Experiment gives Ag (P63/mmc) a volume of 18.04 Å³/atom (diffraction). Within rev-vdW-DF2, 4H-Ag is found to have a volume per atom of 17.5 Å³ per atom.
Within PBE, IrFe in R-3m, No. 166 is found to have a volume per atom of 13.4 Å³ per atom.
MgZnSiO4 in Imma, No. 74 (+1.2% [010] uniaxial strain) was studied in rigid-ion Morse (force field), where its volume per atom equals 9.6 Å³ per atom.
Within MACE-MPA-0 (machine-learned potential), LaSc2SbO6 in R32, No. 155 is found to have a volume per atom of 13.4 Å³ per atom.
In the lab, Cu2S (P43212) shows a volume of 15.02 Å³/atom (diffraction). Cu2S in Fm-3m, No. 225 was studied in PET-OMat-S (machine-learned potential), where its volume per atom equals 14.4 Å³ per atom.
ordered NbS0.5SeTe0.5 in P3m1, No. 156 (ordering with P3m1 symmetry, 31% of pairs unlike) was studied in rev-vdW-DF2, where its volume per atom equals 22.4 Å³ per atom.
Within PBE+U, Gd2Pt6Al2P in Amm2 is found to have a volume per atom of 17.9 Å³ per atom.
LaScAl2O6 in P-3m1, No. 164 was studied in r2SCAN, where its volume per atom equals 11.8 Å³ per atom.
Within vdW-DF-C09, PbSnSb2 in R3m, No. 160 (pressure: 3 GPa) is found to have a volume per atom of 35.1 Å³ per atom.
Ba2TaRuO6 in P4/mmm, No. 123 was studied in PBEsol, where its volume per atom equals 13.2 Å³ per atom.
ordered Mg0.75Hg0.25F2 in Pmmm, No. 47 was studied in PBE, where its volume per atom equals 13.1 Å³ per atom.
Within LDA, La3ScGe3 in P-6m2, No. 187 (pressure: 4.5 GPa) is found to have a volume per atom of 25.1 Å³ per atom.
Within PET-OMat-S (machine-learned potential), ordered Si0.5Ge0.5 in Cm, No. 8 (-3% [100] uniaxial strain) is found to have a volume per atom of 21.6 Å³ per atom.
In experiments on unstrained ZrC (Fm-3m), the volume is 12.98 Å³/atom (298 K, diffraction). Within LDA, rock-salt ZrC in Fm-3m (+4.5% uniaxial strain along [001]) is found to have a volume per atom of 12.8 Å³ per atom.
cubic BaMoO3 was studied in r2SCAN, where its volume per atom equals 13.2 Å³ per atom.
Within LDA, ordered BaZr0.5Ti0.5O3 in Fm-3m, No. 225 (+3% [001] uniaxial strain) is found to have a volume per atom of 13.4 Å³ per atom.
Measurements on LaHg (Pm-3m) find a volume of 28.85 Å³/atom (diffraction). Within PBEsol, CsCl-type LaHg in Pm-3m, No. 221 (remark: doubtful) is found to have a volume per atom of 28.5 Å³ per atom.
Al2GaNSb2 in P3m1, No. 156 was studied in PBE (remark: doubtful: the cell isn't fully relaxed), where its volume per atom equals 23.8 Å³ per atom.
ZnGeCSe in I212121, No. 24 (pressure: 20 GPa) was studied in WC, where its volume per atom equals 14.6 Å³ per atom.
NaYAsBr in R3m, No. 160 was studied in LDA, where its volume per atom equals 25.3 Å³ per atom.
Within PBE, Sr3HfZrO7 in I4mm is found to have a volume per atom of 15.2 Å³ per atom.
ordered Mg0.375Zn0.625O in Amm2, No. 38 was studied in rigid-ion Morse (force field), where its volume per atom equals 12.3 Å³ per atom.
When InI (Cmcm) is measured, the volume is 37.35 Å³/atom (diffraction). InI in Cmcm, No. 63 was studied in PET-OMAD-S (machine-learned potential), where its volume per atom equals 34.5 Å³ per atom.
WMo2N3 in P-6m2, No. 187 was studied in r2SCAN, where its volume per atom equals 10.0 Å³ per atom.
Within LDA, InSbSe3 in R3m, No. 160 (+0.75% biaxial strain parallel to (0001)) is found to have a volume per atom of 24.9 Å³ per atom.
In experiments on WP (Pnma), the volume is 14.39 Å³/atom (diffraction). WP in P-6m2, No. 187 was studied in PBE, where its volume per atom equals 14.7 Å³ per atom.
ordered Hf0.5Ti0.5N in P4/mmm, No. 123 (-1% biaxial strain parallel to (001)) was studied in PBEsol, where its volume per atom equals 10.3 Å³ per atom.
Ti9Nb in P-6m2 (at 10 GPa) was studied in PBEsol, where its volume per atom equals 15.7 Å³ per atom.
ordered Cd0.5Hg0.5S in P3m1, No. 156 was studied in PET-OMat-S (machine-learned potential), where its volume per atom equals 26.6 Å³ per atom.
Ba2BiTaO6 in R-3 (-3% biaxial strain in the (0001) plane) was studied in PBE, where its volume per atom equals 15.8 Å³ per atom.
ordered Zr0.5Ti0.5Br1.5Cl1.5 in P31m, No. 157 (-0.5% biaxial strain parallel to (0001)) was studied in PBE+D3(BJ), where its volume per atom equals 27.1 Å³ per atom.
Within MACE-MPA-0 (machine-learned potential), ordered Cs0.5Li0.5TaO3 in Fm-3m, No. 225 is found to have a volume per atom of 13.4 Å³ per atom.